First-principles data

Calculations on CrSbO5 [C2/c] with r2SCAN+U yield an electrons per atom (filled shells, Cr 3d) of 3.9, a band centre from the valence band top (filled shells, Cr 3d) of -4.58 eV, an electrons per atom (filled shells, Sb 5s) of 0.7, a band centre from the valence band top (filled shells, Sb 5s) of -9.40 eV, an electrons per atom (filled shells, Sb 5p) of 1.0 and a band centre from the valence band top (filled shells, Sb 5p) of -6.15 eV.

In the lab, Mo0.5W0.5C (alloy, P-6m2) shows a bulk modulus of 399.9 GPa (in situ high-pressure XRD). With r2SCAN meta-GGA, we obtain for WMoC2 [Pmm2] a shear modulus of 273 GPa, a Young's modulus of 663 GPa, a Poisson ratio of 0.21, a density of 12.2 g/cm³, a hydrostatic bulk modulus of 381 GPa and a universal anisotropy index of 0.16.